Simulation summary

Within r²SCAN, an antimony dopant on an arsenic site (Sb_As) in AsMgPt5 in P4/mmm (1/4 substitution) is found to have a lattice constant a of 3.956 Å, a lattice constant c of 7.238 Å, a mean distance from the doped site to its 8 nearest neighbours of 2.619 Å and a change in volume per atom of 1.857 %.

The (110) surface of Mg2V2O7 in C2/m (15.1 Å film) was studied in HISS, where its theoretical smallest direct gap equals 5.207 eV.

A neutral carbon self-interstitial (C_i) in C4TaTi3 in Cmmm (simulation box of 32 atoms) was studied in PBEsol+DMFT, where its largest lasting moment of a d shell in the paramagnet equals 0.068 μB and its largest instantaneous moment of a d shell equals 1.511 μB.

Within optB88-vdW, a 2D form of HfS2 in R-3m (3 monolayers) is found to have an ionization energy of 6.71 eV.

A (100) slab of RhSiTi (≈12 Å thick, Ti → Ta substitution at the outermost Ti sites) was studied in HSE, where its density of states within about 0.2 eV of the Fermi level equals 0.402 states/eV per atom.

Within SG4, MnP-type GeNi is found to have a density of states within about 0.4 eV of the Fermi level of 0.328 states/eV per atom.

The (010) surface of Cu2ZnSiS3Te in Cm (3.8 Å film) was studied in HSE, where its theoretical smallest direct gap equals 2.744 eV.

A cadmium dopant on a magnesium site (Cd_Mg) in Ag2Au5Mg in C2/m (1/4 substitution) was studied in r²SCAN, where its substitution energy equals 1.02 eV.

Within GGA-PBEsol, TiV in P4/nmm is found to have an elastic Debye temperature of 345.1 K. Measurements on TiV (alloy, Im-3m) find a Debye temperature of 262 K (calorimetric, low-temperature specific heat).

Within GGA-PBEsol, Hf3Co2Cu in P4/mmm is found to have a lowest optical phonon at the zone centre (negative if imaginary) of 49.79 cm⁻¹.

The (010) surface of TaRhGe in Pnma (3.8 Å film) was studied in WC (remark: doubtful: it includes the strain energy of another functional's geometry), where its surface energy equals 2.23 J/m2.

Se substituting for F in a sheet of UO2F2 (1 in 14) was studied in GGA-PBEsol, where its substitution energy equals 5.78 eV.